According to MACE-MPA-0 (machine-learned potential), La2SbSe (space group Imma, orthorhombic) has an enthalpy of formation of -1.64 eV per atom.

At the PBEsol level, strontium zirconate (space group Cmcm, orthorhombic) shows a volume of 13.7 Å^3/atom. As measured, SrZrO3 (Pnma) has a volume of 13.79 Å³/atom (diffraction).